Simulation summary

formula, space group, functional, volume [Å³ per atom], experiment
RaTe, Fm-3m, r2SCAN+rVV10, 46.9, -
Mo3Ge2Si4, P4/nmm, r2SCAN meta-GGA, 14.8, -
CaTiN2, P4/nmm, r2SCAN meta-GGA, 13.4, "CaTiN2 (Pmmn): volume = 13.41 Å³/atom (293 K, diffraction)"
Bi2O3, Fd-3m, r2SCAN+rVV10, 17.5, Bi2O3 (P-421c): volume = 16.88 Å³/atom (diffraction)
Cd4PoTe3, I-42m, r2SCAN+rVV10, 35.3, -
Sc2WMo4, I4/mmm, r2SCAN meta-GGA, 17.8, -
CaCu2Ga2, I4/mmm, r2SCAN meta-GGA, 17.6, -
In2Al4As6H, C2, r2SCAN+rVV10, 22.5, -
NaGdAg3Ir3(SO4)8, C2, r2SCAN meta-GGA, 12.6, -
Zn2Be5O7, C2, r2SCAN meta-GGA, 8.0, -
Nb9As2S10, P-62m, B3LYP, 18.1, -
TlIn(BO3)2, R32, r2SCAN meta-GGA, 11.0, -
PdGeO3, Pmma, r2SCAN meta-GGA, 13.0, -
Mg4Ti3N6, R3, r2SCAN meta-GGA, 10.6, -
tin dioxide, Pbcn, HSE06 hybrid DFT, 11.9, SnO2 (P42/mnm): volume = 11.97 Å³/atom (diffraction)
tritin tetroxide, P2_1/c, HSE06 hybrid DFT, 16.9, -
MgHfPt5, P4/mmm, r2SCAN meta-GGA, 17.0, -
VWCoNiB2, Pmn2_1, r2SCAN meta-GGA, 9.8, -
Pd2TlH, I-4m2, r2SCAN+rVV10, 13.8, -
SnGe7, I-42m, HSE06 hybrid DFT, 24.3, -
KNaAl2Te2S2, C2/c, r2SCAN+rVV10, 29.1, -
barium indate, Pbam, r2SCAN+U, 16.4, Ba2In2O5 (Ima2): volume = 16.97 Å³/atom (diffraction)
Zn3CrN4, Pmn2_1, r2SCAN meta-GGA, 11.3, -
PdPbBi, P2_13, r2SCAN meta-GGA, 26.0, -